Crystal, Space group, System, lab value, Theory, Result
La₂CCl, R3̄m, -, volume = 23.54 Å³/atom (diffraction), DFT-r2SCAN, volume 23.7 Å³ per atom
CuRuO4, Cmmm, (331) surface, -, DFT-r2SCAN, work function 6.25 eV